Calculated properties

crystal, space group, functional, bulk modulus B0 [GPa], lab value
GaTi3O8, P-1, r2SCAN+U, 174, -
W₇Na₃N₁₂, P3̄1m, r²SCAN, 217, -
KBaSnNbO6, F-43m, r²SCAN, 173, -
MgAl2Te4, I-42m, r2SCAN+rVV10, 34, -
Fe₉O₁₀, P1̄, r2SCAN+U, 165, -
CdAg₃O₄, P4̄3n, r²SCAN, 138, -
Zr₃Y₆N₈F₂, P1̄, r2SCAN+rVV10, 154, -
tin diiodide (SnI₂), P3̄m1, r2SCAN+rVV10, 15, -
GeSi₂, I4₁/amd, r²SCAN, 89, -
cerium monosilicide (CeSi), Cmcm, r²SCAN, 65, -
Mg2IrSi, P63/mmc, r²SCAN, 117, -
eta-carbide-type Ir₂Ti₄O, -, r²SCAN, 221, bulk modulus = 251.8 GPa
ordered Ga₁.₅Al₀.₅O₃, Ia3̄, r²SCAN, 216, -
magnesium cyanamide (MgCN₂), I4̄2d, r2SCAN+rVV10, 254, -
π-samarium borate, C2/c, r²SCAN, 171, -
KTi2As2O, I4/mcm, r²SCAN, 53, -
Zr₁₂Ge₂N₄PoTe, Pmm2, r²SCAN, 145, -
SrTl₄TeSe₂, I4/mcm, r2SCAN+rVV10, 33, -
Cr7C5, Pnma, GGA-PBEsol, 341, -
ZFO (ZnFe₂O₄), R3̄, r2SCAN+U, 124, "ZnFe2O4 (Fd-3m): bulk modulus = 174 GPa (powder, synchrotron X-ray diffraction in He or Ne)"
Ti6TaPd9, P4/nmm, r²SCAN, 175, -
Al₄Sc₉N₆, C2/m, r²SCAN, 136, -
ordered CdSe₀.₈S₀.₂, P3m1, r2SCAN+rVV10, 55, -
Na3VO4, Pnma, r²SCAN, 38, -